According to r²SCAN+rVV10, In$_2$Te$_5$ (C2/m) has a volume per atom of 34.7 A^3/atom. Measurements on In2Te5 (C2/c) find a volume of 35.19 Å³/atom (diffraction).
According to HSEsol, Cs$_6$Ta$_5$SbSi$_6$S$_{30}$ (P1) has a volume per atom of 26.0 A^3/atom.
According to HSE06 hybrid DFT, DyZnAsO (P6$_3$mc) has a volume per atom of 17.7 A^3/atom.
At the r2SCAN meta-GGA level, Be$_2$GeSiN$_4$ (Pc) shows a volume per atom of 8.8 A^3/atom.